Formula  Symmetry  System  Method  Result  experimental value
PbSi₂C₃  P6₃mc, #186  -  PET-OMat-S (machine-learned potential)  energy of formation 0.54 eV per atom  -
Ba₂TiTaO₆  P4/mmm, #123  -  MACE-MPA-0 (machine-learned potential)  lowest optical phonon at the zone centre (negative if imaginary) -87.29 cm⁻¹  -
fluorite CdF₂  Fm3̄m, #225  -3.6% biaxial strain in the (001) plane  PBEsol  volume 12.5 Å³ per atom  unstrained CdF2 (Fm-3m): volume 13.03 Å³/atom (diffraction)
Na₂CrO₄  Cmcm, #63  -  PBEsol  lattice constant a 5.860 Å; lattice constant b 9.213 Å; lattice constant c 7.096 Å; density 2.808 g/cm³; mean distance to the nearest neighbour 1.837 Å  a = 5.862, b = 9.251, c = 7.145 Å (diffraction, on the paper's own axes), density 2.72 g/cm³
Si3Ge2Sn  P3m1  +0.75% uniaxial strain along [1-100]  PBE  calculated band gap 0.00 eV  -
AuAg₃In₃Ga  Amm2, #38  -3% biaxial strain in the (010) plane  PET-OMat-S (machine-learned potential)  energy relative to the unstrained cell 9.001 meV/atom; mean in-plane stress, positive in tension -2.085 GPa  -
Zr₂S₂SeTe  P3m1, #156  -  PBE+D3(BJ)  volume 23.8 Å³ per atom  -
MnMoN2  P-6m2  -  r2SCAN  net moment 0.00 μB per atom  -
CoAg  P6̄m2, #187  -  PET-OMat-S (machine-learned potential)  volume 14.6 Å³ per atom  -
SiGe  Ama2  -1% uniaxial strain along [010]  HSE06@PBE  calculated smallest direct gap 0.908 eV  -
Ta2O5  Cmmm  -  PET-OMat-S (machine-learned potential)  volume 14.1 Å³ per atom  Ta2O5 (Pmmm): volume 12.73 Å³/atom (diffraction)
PtSi  P63/mmc  -  r2SCAN  density 11.70 g/cm³; mean distance to the nearest neighbour 2.522 Å; lattice constant a 3.717 Å; lattice constant c 5.294 Å; shortest distance from Pt to another atom 2.522 Å  PtSi (Pnma): density 12.4 g/cm³ (300 K)